DFT results

compound, symmetry, experiment, method, V/N [A^3/atom]
triclinic Sr5Mo2N7, "P-1, #2", volume 17.53 Å³/atom (diffraction), r2SCAN meta-GGA, 17.8